Computed values

In<sub>2</sub>GaAlP<sub>3</sub>Bi (Cm, No. 8) by DFT-LDA -> bulk modulus B 66 GPa
ceria (ceric oxide) (Fm-3m, No. 225) by r²SCAN -> volume per atom 13.4 Å^3/atom [lab value: volume = 13.20 Å³/atom (diffraction)]
Al<sub>2</sub>BP<sub>3</sub> (P3m1, No. 156), uniaxial [0001] strain of +2% by GW (G₀W₀@HSE06) -> theoretical E<sub>g</sub> 1.93 eV
Ga<sub>2</sub>AlP<sub>2</sub>As (P-3m1, No. 164) by HSE (remark: without LO-TO splitting) -> highest Γ-point phonon frequency 294 cm⁻¹